HSE06 hybrid DFT gives LiYMo6Se8 [P1] a computed band gap of 1.55 eV. G0W0 with spin-orbit coupling gives KMgBi intermetallic [P4/nmm, No. 129] a computed band gap of 0.86 eV. In the lab, it shows a band gap of 0.02 eV (single crystal, 5.2 K, scanning tunnelling spectroscopy). HSE06 hybrid DFT predicts that B3AsO6 [P213] has a computed band gap of 6.84 eV. HSE06 hybrid DFT gives ruthenium beryllium hydride (RuBe2H6) [C2/m, No. 12] a computed band gap of 4.14 eV. HSE06 hybrid DFT gives PbMgIn4Al4F30 [P-1, No. 2] a computed band gap of 5.35 eV. QSGW predicts that Mg2ScO2(BO3) [Pbam, No. 55] has a computed band gap of 9.58 eV. HSE06 hybrid DFT predicts that CaAl2SiO6 [P-1, No. 2] has a computed band gap of 6.81 eV. HSE06 hybrid DFT gives magnesium tantalum oxide (MgTa2O6) [P42/mnm, No. 136] a computed band gap of 4.44 eV. When MgTa2O6 (P42/mnm) is measured, the band gap is 4.28 eV (absorption edge in optical transmission). r2SCAN meta-GGA gives ZnInGeN3 [P21] a computed band gap of 1.23 eV. r²SCAN+rVV10 predicts that cesium silver telluride (CsAgTe) [Cmcm, No. 63] has a computed band gap of 2.02 eV. HSE06 hybrid DFT predicts that K3Sr16Sm5Sb2S22 [Cm, No. 8] (remark: 4f levels left out) has a computed band gap of 1.75 eV. r2SCAN meta-GGA gives Y2OsPtAl2 intermetallic [Pmc21, No. 26] a computed band gap of 0.00 eV.